Computed values

InAuO (P4222)
functional: r2SCAN meta-GGA
calculated band gap: 0.0 eV

Ge5Sn (P2/m), +1.2% biaxial strain in the (001) plane
functional: DFT (PBEsol)
volume per atom: 25 Å³ per atom

NaCl-type LiH, -0.8% uniaxial strain along [111]
functional: DFT (PBEsol)
average ε$_∞$: 4.731
directionally averaged long-wavelength refractive index: 2.175
refractive index difference n$_e$ − n$_o$: 0.000
lowest optical phonon frequency at Γ (imaginary shown as negative): 627.4 cm⁻¹
experiment: unstrained LiH (Fm-3m): electronic permittivity 3.61, refractive index 1.9 (prism indices at 436-589 nm extrapolated to infinite wavelength)

AlSb (F-43m)
functional: PET-MAD-S 1.6 (machine-learned potential)
Hill shear modulus: 26.40 GPa
Young's modulus E in the Hill approximation: 67.55 GPa
stiffness matrix element C11: 74.15 GPa
stiffness matrix element C12: 39.43 GPa
stiffness matrix element C44: 34.97 GPa
VRH Poisson's ratio: 0.279
experiment: shear modulus 31.9 GPa, Young's modulus 83 GPa (polycrystal, 298 K), C11 87.69 GPa (zinc blende, 300 K), C12 43.41 GPa (single crystal, 298 K), C44 41.55 GPa (sphalerite, 300 K, ultrasonic wave propagation), Poisson's ratio 0.268 (isotropic average of measured elastic constants)

CO2 (Ima2), +2% biaxial strain in the (010) plane
functional: PBE+D3(BJ)
strain-induced change in total energy: 7.121 meV atom⁻¹
average in-plane stress (tensile positive): 6.154 GPa

hexagonal intermetallic TiNbCo$_6$ (P$\bar{6}$m2, no. 187)
functional: DFT (PBEsol)
spin polarization near the Fermi level: -53.34 %

TiNbSi4 (Amm2)
functional: DFT (PBEsol)
volume per atom: 14 Å³ per atom

tetragonal ZrOS, -1.5% biaxial strain in the (001) plane
functional: DFT (PBE)
hole effective mass m$_h$* harmonically averaged over directions: 0.493 m_0
strain-induced change in total energy: 6.429 meV atom⁻¹
average in-plane stress (tensile positive): -4.934 GPa